Calculated properties

PW91 gives RhGe (Pnma) (remark: doubtful: it includes the strain energy of another functional's geometry) an E_form of -0.5 eV/atom. Experimentally, it has a formation enthalpy of -110 kJ/mol, or -0.59 eV per atom (by direct synthesis calorimetry).
GGA-PBEsol gives Sr₃Li (Fm3̄m) an E_form of 0.1 eV/atom.
PET-OMat-S (machine-learned potential) gives Ga2AlP2As (P3m1) an E_form of -0.4 eV/atom.
GGA-PBE predicts that HfGeO₄ (I4₁/a) (remark: doubtful: it includes the strain energy of another functional's geometry) has an E_form of -2.5 eV/atom.
GGA-PBE gives VWN₂ (Pmm2) an E_form of -0.7 eV/atom.
SevenNet-0 (machine-learned potential) predicts that LiAgTaNbO₆ (C2) has an E_form of -2.2 eV/atom.
PET-MAD-S 1.6+D3(BJ) (machine-learned potential) predicts that TiSiC₂ (R3m) has an E_form of -0.2 eV/atom.
GGA-PBE gives MgGeO₃ (Cm) (remark: doubtful: it includes the strain energy of another functional's geometry) an E_form of -1.9 eV/atom. In the lab, MgGeO3 (phase not stated) shows a formation enthalpy of -1208.3 kJ/mol, or -2.5046 eV/atom (298 K).